r2SCAN+U predicts that BaGdCo$_2$O$_5$ (P4/mmm) has a fractional change in magnetic moment per fractional change in volume of 0.20 and an incompressibility K of 135 GPa.
r2SCAN predicts that CePdHg (P$\bar{6}$2m) has a fractional change in magnetic moment per fractional change in volume of 0.75 and an incompressibility K of 81.6 GPa.
r2SCAN predicts that Mg$_2$Ti$_3$VS$_8$ (Cm) has a fractional change in magnetic moment per fractional change in volume of 0.17 and an incompressibility K of 81.6 GPa.
r2SCAN predicts that MnRu$_5$Ga$_4$ (P4/mmm) has a fractional change in magnetic moment per fractional change in volume of 1.88 and an incompressibility K of 221 GPa.
r2SCAN predicts that CaLa3Zn4 (P4/mmm) has a fractional change in magnetic moment per fractional change in volume of 1.47 and an incompressibility K of 46.0 GPa.
r2SCAN predicts that skutterudite PrFe$_4$As$_{12}$ (remark: 4f moments left out) has a fractional change in magnetic moment per fractional change in volume of 3.74 and an incompressibility K of 125 GPa.
r2SCAN predicts that manganese mononitride (Pmmn) has a fractional change in magnetic moment per fractional change in volume of 0.53 and an incompressibility K of 87.8 GPa. As measured, MnN (I4/mmm) has a bulk modulus of 173 GPa (powder, X-ray diffraction in a diamond anvil cell).
r2SCAN+U gives Mg$_3$Cr$_3$O$_8$ (R$\bar{3}$m) a fractional change in magnetic moment per fractional change in volume of 0.25 and an incompressibility K of 178 GPa.
r2SCAN predicts that Ti$_6$PtSn (Pm$\bar{3}$) has a fractional change in magnetic moment per fractional change in volume of 6.41 and an incompressibility K of 141 GPa.
r2SCAN gives Co$_2$Ni (P$\bar{3}$m1) a fractional change in magnetic moment per fractional change in volume of 0.47 and an incompressibility K of 225 GPa.
r2SCAN predicts that Ti$_2$Ni$_9$Ga (P4/mmm) has a fractional change in magnetic moment per fractional change in volume of 2.06 and an incompressibility K of 211 GPa.
r2SCAN gives Ba$_2$Sr$_8$Ni (P$\bar{1}$) a fractional change in magnetic moment per fractional change in volume of -0.06 and an incompressibility K of 11.7 GPa.
r2SCAN gives La$_2$Mg (I4/mmm) a fractional change in magnetic moment per fractional change in volume of 1.15 and an incompressibility K of 29.5 GPa.
r2SCAN gives Sc$_6$PdBi$_2$ (P$\bar{6}$2m) a fractional change in magnetic moment per fractional change in volume of 0.58 and an incompressibility K of 72.4 GPa.
r2SCAN gives SrSc5Al3 (P63/mcm) a fractional change in magnetic moment per fractional change in volume of 0.95 and an incompressibility K of 58.7 GPa.
r2SCAN gives La3Ni (Pnma) a fractional change in magnetic moment per fractional change in volume of 22.1 and an incompressibility K of 23.5 GPa.